Mn2Fe2Co (R3m) by HSE06 → calculated band gap 0.00 eV
IrPdCuGa (F-43m) by PBEsol → density of states within about 0.2 eV of the Fermi level 0.356 states/eV per atom, mean Fermi velocity 5.598 10⁵ m/s, shear modulus (Hill average) 72.03 GPa, Young's modulus (Hill average) 194.9 GPa, elastic constant C11 268.3 GPa, elastic constant C12 196.4 GPa
rhombohedral FeNi6 intermetallic (R-3), (10-11) surface plane, 12.3 Å thick by r²SCAN → density of states within about 0.2 eV of the Fermi level 0.982 states/eV per atom, spin polarisation near the Fermi level -69.32 %, largest spin moment on one atom 3.156 μB
hexagonal Zr2FeAl3 intermetallic (P63/mmc) by PBEsol (remark: not the ground state) → lattice constant a 5.215 Å, lattice constant c 8.243 Å
monoclinic Mn3Fe4 intermetallic (C2/m) by HISS → calculated band gap 0.00 eV
trigonal Tl2Po (P3), Sb_Po (site 1 of 3), doped with 11.1% antimony by BEEF-vdW → calculated widest gap near the Fermi level 0.223 eV, calculated gap between filled and empty levels 0.000 eV
BTeS (P-1) by HSE06+D3 → lattice constant a 4.659 Å, lattice constant b 6.383 Å, lattice constant c 6.593 Å, density 3.392 g/cm³, mean distance to the nearest neighbour 1.921 Å, mean distance from Te to its nearest neighbour 2.134 Å
tetragonal Al2MoO6 (aluminum molybdenum oxide) (P42/mnm) by MACE-MPA-0+D3(BJ) (machine-learned potential) → volume 9.8 Å³/atom
ZnP2 (Pna21), (010) surface, 5.1 Å film by HSE06 → calculated band gap 0.00 eV [experimental value: bulk ZnP2 (P41212): band gap = 2.14 eV (300 K, indirect absorption edge)]
rhombohedral BaZn2Al intermetallic (R-3m), (11-20) surface plane, 4.4 Å thick by HSE12s (remark: doubtful: it includes the strain energy of another functional's geometry) → surface energy 0.64 J/m2
orthorhombic Al5NP3As (100) (Imm2), 5.6 Å thick by rMS-RPBEl → ionization potential 4.95 eV
monoclinic Zr2Ta2WC5 (zirconium tantalum tungsten carbide) (C2/m), (100) surface plane, 9.2 Å thick by r2SCAN+SOC → calculated band gap 0.00 eV
tetragonal Mg8Bi intermetallic (I4/mmm), (110) surface plane, 13.7 Å thick by optB86b-vdW → density of states within about 0.2 eV of the Fermi level 0.503 states/eV per atom
tetragonal Mo7Ag intermetallic (P4/mmm), B_i[0], Ag-rich limit, 32-atom supercell by r2SCAN+SOC (remark: doubtful: it includes the strain energy of another functional's geometry) → formation energy 0.88 eV
CdZnSe2 (I-42d), Sb substituting for Se, 1 in 16 by r²SCAN (remark: doubtful) → net spin moment of the cell 0.333 μB, largest spin moment on one atom 0.092 μB
monoclinic HfBaAs2O8 (C2/m) by r²SCAN → formation energy -2.47 eV/atom
ScPdIn5 (P4/mmm), neutral O interstitial, 28-atom cell, from the pure elements by PBEsol → formation energy -2.11 eV
monoclinic La2Pd3Ge5 (lanthanum palladium germanide) (C2/c), V_Ge[0] (site 1 of 3), 40 atoms/cell by HSEsol → density of states within about 0.4 eV of the Fermi level 0.278 states/eV per atom
Ga2Al4P3As3 (P3m1), Hg substituting for Al (site 4 of 4), 1 in 16 by HSE06 (remark: doubtful) → net spin moment of the cell 0.000 μB, largest spin moment on one atom 0.000 μB
tetragonal MgRu2Ge2 (magnesium ruthenium germanide) (I4/mmm), Mn_Mg, 1 in every 5 substituted by r²SCAN → lattice constant a 4.209 Å, lattice constant c 9.530 Å, mean distance from the doped site to its 18 nearest neighbours 3.232 Å, change in volume per atom -0.367 %
τ-MnAl (P4/mmm) by HSE06 → density of states within about 0.4 eV of the Fermi level 0.381 states/eV per atom, spin polarisation near the Fermi level -44.09 %, largest spin moment on one atom 3.885 μB [experimental value: MnAl (τ, P4/mmm): ordered moment = 1.94 μB (for Mn)]
hexagonal GaMn3, W_Ga, 1 in every 6 substituted by PBEsol (remark: not the ground state; doubtful) → substitution energy 0.34 eV
monoclinic PdTe5 (palladium telluride) (P2/m), (100) surface plane, 20.3 Å thick by HSE06 → work function 4.96 eV
monoclinic Mn2Pd3Ag5Au intermetallic (Cm) by PBEsol → volume 15.6 Å³/atom